r²SCAN+U run on NaMn3V4O12 in Im-3 finished: bulk modulus B_0 = 218 GPa
r²SCAN+rVV10 run on FeBSe3 in C2/m finished: atomic volume = 18.2 Å³/atom
r²SCAN+U run on Na2FeAlMo2O10 in P3m1 finished: E_form = -2.16 eV atom⁻¹
r²SCAN+rVV10 run on BiRhRuO6 in Cc finished: maximum on-site magnetic moment = 1.16 Bohr magnetons, spontaneous magnetization = 0.00 T, absolute spin polarisation at the Fermi level = 0.00 %, energy by which FM order is favored over the best competing order = -109 meV per magnetic atom
r²SCAN run on hexagonal La2O3 in P-3m1 finished: atomic volume = 16.4 Å³/atom [experimental value: La2O3 (Ia-3): volume 18.62 Å³/atom (diffraction)]
r²SCAN run on Ti2Mo2C3 in C2/m, (001) facet finished: electron work function = 3.75 eV
r²SCAN run on W7Ge3 in P4/mmm finished: E_form = 0.22 eV atom⁻¹
r²SCAN run on FeGa2Ge in Cmc21 finished: E_form = 0.06 eV atom⁻¹
r²SCAN run on Mn4BeAlB4 in I-4m2 finished: maximum on-site magnetic moment = 1.98 Bohr magnetons, spontaneous magnetization = 0.00 T, absolute spin polarisation at the Fermi level = 0.00 %, energy by which FM order is favored over the best competing order = -70 meV per magnetic atom
r²SCAN+rVV10 run on TiSn2As4 in I4/mmm (remark: the magnetic order is undecided) finished: magnetic moment per atom = 0.04 μB per atom
r²SCAN+rVV10 run on AsTe in P21/c finished: G-modulus = 10 GPa, modulus of elasticity in tension = 26 GPa
r²SCAN+rVV10 run on BiNbSb2Te6 in P1 finished: ρ_calc = 6.81 g/cm^3, energy above the lowest-energy combination of other phases = 33 meV per atom, E_coh per atom = 3.25 eV atom⁻¹, electronic DOS g(E_F) = 0.18 per eV per atom
HSE06 run on Cu2In2O5 in Pna21 finished: calculated minimum vertical gap between the valence and conduction bands = 2.53 eV
B3LYP run on Ca3TbAlTi3O12 in Pc finished: atomic volume = 11.1 Å³/atom
r²SCAN run on HfNb2C3 in P63mc, no spin finished: atomic volume = 11.6 Å³/atom
r²SCAN run on Fe2SBr2 in Fmm2 finished: atomic volume = 21.7 Å³/atom